Benchmark for C6H11NO3 (P21)

Volume: calculated: r²SCAN+rVV10 7.67 Å³/atom | measured: 8.02 Å³/atom (120 K, diffraction)